Calculated properties

Compound & Symmetry & System & experimental value & Functional & Remark & Result \\
\hline
HfZrTa2Si2 & I4mm & (100) surface, 3.8 Å film & - & DFT-HSE06 & - & E_vac − EF 3.88 eV \\
(101)-oriented CaZn5Zr4 surface & P4/mmm & 6.6 Å film & - & DFT-PBEsol & - & N(E) within ~0.2 eV of EF 1.244 states/eV per atom \\
CsCu3S2 & P-3m1 & Cu_{S}^{×}, 36-atom cell & - & DFT-HSE06 & doubtful & calculated largest Eg near the Fermi energy 1.240 eV \\
Mg5Zn & R32 & Ga_{Zn}, 1 in 8 & - & SCAN+rVV10 & doubtful: it includes the strain energy of another functional's geometry & substitution energy -0.23 eV \\
Al3IrY2 & P6_3/mmc & - & - & HSEsol & - & N(E) within ~0.4 eV of EF 0.291 states/eV per atom \\
C3Ta2Y2 & C2/m & - & - & DFT-HSE06 & doubtful: it includes the strain energy of another functional's geometry & E_form -0.62 eV per atom \\
Ir2B3 & P63/mmc & neutral He interstitial, 70-atom cell, Ir-rich & - & DFT-PBEsol & doubtful: the cells may differ in a second way, such as a distortion that only some of them made, so their differences needn't come from the stated change & formation energy 4.00 eV \\
Ba2Fe3O8Y & P4/mmm & Br_{O} (site 1 of 3), 12.5% Br & - & DFT-r2SCAN & not the ground state & N(E) within ~0.4 eV of EF 0.128 states/eV per atom; degree of spin polarisation around EF -71.47 %; total spin magnetic moment of the cell 13.98 μB; maximum local spin moment 3.835 μB \\
(11-20)-oriented MoTa3W3 surface & R3m & 9.0 Å film & - & DFT-r2SCAN & - & E_vac − EF 4.77 eV \\
Ti2VSe6 & C2/m & sheet, 2 layers & - & mBEEF & - & N(E) within ~0.2 eV of EF 0.350 states/eV per atom; degree of spin polarisation around EF 65.55 %; maximum local spin moment 1.658 μB \\
AgIrScZr & F-43m & V_{Zr}^{×}, 32-atom cell, from the pure elements & - & r2SCAN+SOC & doubtful: it includes the strain energy of another functional's geometry & formation energy 1.00 eV \\
TiNbMo2Al12 & I4/mmm & neutral Mo vacancy, 32-atom cell, from the pure elements & - & DFT-HSE06 & doubtful: it includes the strain energy of another functional's geometry & formation energy 1.70 eV \\
(100)-oriented Ba7Bi2GaO2 surface & I4/mmm & 7.9 Å film & - & optPBE-vdW & - & N(E) within ~0.2 eV of EF 0.792 states/eV per atom \\
(11-20)-oriented Ca5Mg surface & P-6m2 & 3.8 Å film & - & DFT-r2SCAN & - & mean nearest-neighbour (NN) spacing 3.636 Å; slab thickness between the outermost nuclei 2.225 Å; minimum atomic pair distance r_min 3.357 Å \\
(11-20)-oriented Au2Sb surface & P6_3/mmc & 10.4 Å film & - & MS-PBEl & doubtful & N(E) within ~0.2 eV of EF 0.537 states/eV per atom \\
CdSn4Te5 & I4 & (110) surface, 13.9 Å film & - & DFT-r2SCAN & - & electron affinity χ 4.25 eV \\
double perovskite Ba2MoNiO6 & Fm-3m & - & ordered moment 2.04 μB (for Ni, by neutron diffraction, on a powder) & DFT (LDA) & - & maximum local spin moment 1.565 μB \\
CdTe2Zn & P1 & Cu_{Zn} (site 1 of 3), 1 in 6 & - & PET-OMat-S (machine-learned potential) & - & substitution energy 0.96 eV \\
(11-20)-oriented AlCu2FeO4 surface & P-3m1 & 4.2 Å film & - & DFT-r2SCAN & doubtful: the cell's symmetry or starting geometry may have kept it from a lower structure & specific surface energy 1.30 J m⁻² \\
LiCu2TaSe4 & P-42m & - & - & G0W0+BSE & - & electron–hole binding energy of the lowest direct excitonic state 0.563 eV \\
(001)-oriented Co8Mo surface & I4/mmm & 7.0 Å film & - & DFT-r2SCAN & doubtful & calculated Eg 0.00 eV \\
Ba2OHI & - & (100) film, about 12 Å thick (on the ordered crystal's own axes), with Ca for the outermost Ba & - & DFT-HSE06 & - & electron affinity χ 1.49 eV \\
Pt2S3Se & C2/m & - & - & OFR2 & doubtful & effective mass of electrons 0.68 m0 \\
AgPdSr2 & P4/mmm & La_{Sr}, 1 in 16 & - & DFT-HSE06 & - & N(E) within ~0.4 eV of EF 0.463 states/eV per atom \\